According to DFT-r2SCAN, NbO₃Tl in C2/c has a hole mass in the heaviest direction of 1.52 mₑ, a holes' distance to the next band at their edge of 0.03 eV, an electrons' least distance to the next band, among the states near their edge of 0.48 eV, a holes' least distance to the next band, among the states near their edge of 0.00 eV, a distance from the electrons' edge to the other spin's of 0.00 eV and a distance from the holes' edge to the other spin's of 0.00 eV. According to r²SCAN, of the electrons alone, at long wavelengths, NaO₉ReV₂ in P4/n has a refractive index of 1.908 and a birefringence of 0.302. At the DFT-HSE06 level, PbHfO3 in R3c shows a volume of 14.4 Å³ per atom. Experiment gives PbHfO3 (Pbam) a volume of 14.12 Å³/atom (diffraction). At the r²SCAN+rVV10 level, NbO2Br2 in P-1 (temperature: 300) shows a lattice thermal conductivity in r2SCAN with dispersion forces at 300 K in the best direction of 3.1 W/(m K), a mean lattice thermal conductivity with one isotope of each element at 300 K by the Boltzmann equation in r2SCAN of 2.11 W/(m K), a share of the heat-carrying phonons' scattering that is by four-phonon collisions at 300 K by the Boltzmann equation in r2SCAN of 15 % and a free path beyond which half of the heat is carried at 300 K by the Boltzmann equation in r2SCAN of 3.3 nm. At the DFT-HSE06 level, CdSe in Fm-3m shows a computed least direct gap of 1.80 eV. In experiments on CdSe (P63mc), the band gap is 1.7 eV (bulk). At the an independent-particle absorption spectrum (r²SCAN, shifted to HSE06's gap) level, Na₃NbS₄ in I4̄2m shows a birefringence at 589 nm of 0.014, a refractive index at 589 nm of 2.13 and a computed height of the onset of absorption above the band gap of 0.26 eV. At the DFT-r2SCAN level, RbOH·H₂O in Cm shows an electronic permittivity of 2.30, a lowest optical vibration at Γ of 111 cm⁻¹ and a highest vibration at Γ, with the longitudinal shift of 3593 cm⁻¹. According to r²SCAN+rVV10, AlGaRu in P4/mmm has a spin polarisation of the current, negative for the minority spin of 0.0 %. At the DFT-HSE06 level, cubic F₆K₂Si shows a computed least direct gap of 9.93 eV. Measurements on it find an optical gap of 9.6 eV (powder, 7.3 K, exciton peak in synchrotron VUV luminescence excitation spectrum). According to PBEsol, harmonic, ZrAu4 in I4/m (element: Au) has a lowest optical phonon at Γ (negative if imaginary) by PBEsol of 81 cm⁻¹, a highest phonon at Γ without the LO shift by PBEsol of 176 cm⁻¹, a lowest phonon among the waves that double the cell (negative if imaginary) by PBEsol of 44 cm⁻¹, a most imaginary phonon (negative, or 0 if there is none) by PBEsol of 0 cm⁻¹, a top of the phonon spectrum by PBEsol of 193 cm⁻¹ and a mean phonon frequency by PBEsol of 108 cm⁻¹. According to r²SCAN+rVV10, Ga₇I₂Sb₅Se₂ in Imm2 (remark: or more) has a hole mass in the heaviest direction of 50 mₑ. At the DFT-r2SCAN level, Cs2VOF5 in I4mm shows an electronic permittivity by r2SCAN of 2.27. At the r²SCAN+rVV10 level, F₂INaO₂ in Cmcm shows a highest vibration at Γ, without the longitudinal shift of 864 cm⁻¹, a strongest Raman line between 120 and 400 cm⁻¹ of 127 cm⁻¹, a scattering efficiency of the strongest Raman line between 120 and 400 cm⁻¹ of 81.8 10⁻⁹ per cm and steradian, a scattering efficiency of all the Raman lines between 120 and 400 cm⁻¹, longitudinal ones aside of 153.5 10⁻⁹ per cm and steradian and a share of the strongest Raman line between 120 and 400 cm⁻¹ in the spectrum's area of 9 %. At the r²SCAN+rVV10 level, CdCsTe₃Y in Cmcm shows an energy of formation of -1.31 eV per atom. According to r²SCAN+rVV10, HgMgSe₂ in P4̄m2 has a volume of 27.4 Å³ per atom. At the DFT-PBEsol level, KSnCl3 in R3c shows an energy of formation of -1.45 eV per atom.